First-principles data

Q: What does r²SCAN+rVV10 give for RuTaO$_{5}$ (space group C2, #5)?
A: The mass density is 7.72 g/cm^3, the ΔE vs. competing phases is 19 meV atom⁻¹ and the cohesive energy E$_{c}$ is 6.27 eV/atom.

Q: What does r²SCAN give for AuGe2O3(BO3) (space group P31m)?
A: The net magnetic moment μ is 0.0 μB/atom.

Q: What does r²SCAN give for a (11$\bar{2}$2)-oriented Mg$_{2}$SiO$_{4}$ surface (space group P$\bar{3}$m1, #164)?
A: The γ$_{surf}$ is 1.7 J/m².

Task: estimate the r²SCAN+rVV10 result for ordered NiSe$_{0.5}$S$_{0.5}$ (space group R$\bar{3}$m, #166).
Answer: largest local moment 1.18 Bohr magnetons, magnetization 0.00 T, magnitude of the spin polarization at the Fermi level 0.00 % and E(lowest non-FM order) − E(FM) -205 meV per magnetic atom

Q: What does r²SCAN give for Rb$_{2}$FeAl$_{3}$ (space group Pmma, #51)?
A: The net magnetic moment μ is 0.0 μB/atom.

Q: What does r²SCAN give for InTaO2 (space group P63/mmc)?
A: The net magnetic moment μ is 0.0 μB/atom.

Q: What does r²SCAN give for Li$_{2}$Fe$_{2}$Os$_{2}$O$_{9}$ (space group P$\bar{3}$c1, #165)?
A: The largest local moment is 3.66 Bohr magnetons and the magnetization is 0.00 T.

Q: What does r²SCAN give for MnFeAl$_{10}$ (space group P312, #149)?
A: The mass density is 3.57 g/cm^3, the ΔE vs. competing phases is 76 meV atom⁻¹, the cohesive energy E$_{c}$ is 3.73 eV/atom and the DOS at E$_{F}$ is 0.30 per eV per atom.

Q: What does PBEsol+DMFT at 600 K with a fixed double counting, paramagnetic give for Fe$_{3}$Ga$_{3}$Ge$_{4}$ (space group Im$\bar{3}$m, #229) (double counting: fixed, bands: pbesol, kelvin: 600)?
A: The E$_{g}$ (DMFT, paramagnetic) is 0.0 eV, the largest long-lived local moment along one axis in paramagnetic DMFT is 0.52 Bohr magnetons and the max. local √⟨m_z²⟩ (DMFT) is 1.78 Bohr magnetons.

Q: What does r²SCAN+U give for BaNi$_{2}$HfO$_{6}$ (space group C2, #5)?
A: The formation energy is -2.2 eV/atom.

Task: estimate the r²SCAN result for TiV (space group Pm$\bar{3}$m, #221).
Answer: modulus of rigidity 61 GPa and Young's modulus 156 GPa

Task: estimate the r²SCAN+U result for MgInMoO4 (space group Imma).
Answer: volume 12 Å³ per atom

Q: What does r²SCAN give for MgTa (space group Pm$\bar{3}$m, #221)?
A: The volume is 18 Å³ per atom.

Q: What does HSE give for Mg$_{2}$Be(CN$_{2}$)$_{3}$ (space group Pc, #7)?
A: The computed minimum direct energy gap is 4.89 eV.

Task: estimate the PBEsol+DMFT at 600 K, paramagnetic result for AlVO(BO3) (space group Pnma).
Answer: max. local √⟨m_z²⟩ (DMFT) 3.01 Bohr magnetons, largest long-lived local moment along one axis in paramagnetic DMFT 2.94 Bohr magnetons and paramagnetic bandgap E$_{g}$ calculated with DMFT 3.0 eV

Task: estimate the r²SCAN result for PtSc$_{2}$O$_{5}$ (space group Cc, #9) (nonmagnetic calculation).
Answer: formation energy -2.6 eV/atom

Task: estimate the r²SCAN result for a (110)-oriented RbAu surface (space group Pm$\bar{3}$m, #221).
Answer: γ$_{surf}$ 0.2 J/m²

Experimentally, BeAl2O4 (Pnma) has a linear thermal expansion coefficient of 7.4 10⁻⁶/K (along c, 298 to 963 K, high-temperature X-ray diffraction).
Q: What does a learned potential, quasi-harmonic to first order, on a structure that the potential relaxed and DFT didn't give for BeAl$_{2}$O$_{4}$ (space group Pnma, #62)?
A: The MLIP-predicted c-axis CTE at 300 K is 4.7 10⁻⁶/K.

Task: estimate the DFT (r²SCAN) result for szomolnokite (FeSO$_{4}$·H$_{2}$O) (space group C2/c, #15) (start: r²SCAN).
Answer: E$_{g}$ (r2SCAN starting point of G0W0) 1.40 eV

Q: What does r²SCAN+U give for Cr$_{2}$TcO$_{6}$ (space group P4$_{2}$/mnm, #136)?
A: The modulus of rigidity is 117 GPa and the Young's modulus is 301 GPa.

Q: What does r²SCAN give for Ti4SiN2 (space group Cmcm)?
A: The bulk modulus B is 206 GPa.

Task: estimate the r²SCAN+rVV10 result for trigonal silver fulminate (AgCNO) (space group R-3).
Answer: net magnetic moment μ 0.0 μB/atom

Q: What does HSE give for Tl$_{2}$Ti$_{2}$O$_{7}$ (space group Fd$\bar{3}$m, #227)?
A: The volume is 12 Å³ per atom.

Task: estimate the r²SCAN+rVV10 result for BiGa$_{2}$O$_{5}$ (space group P2$_{1}$/c, #14).
Answer: volume 11 Å³ per atom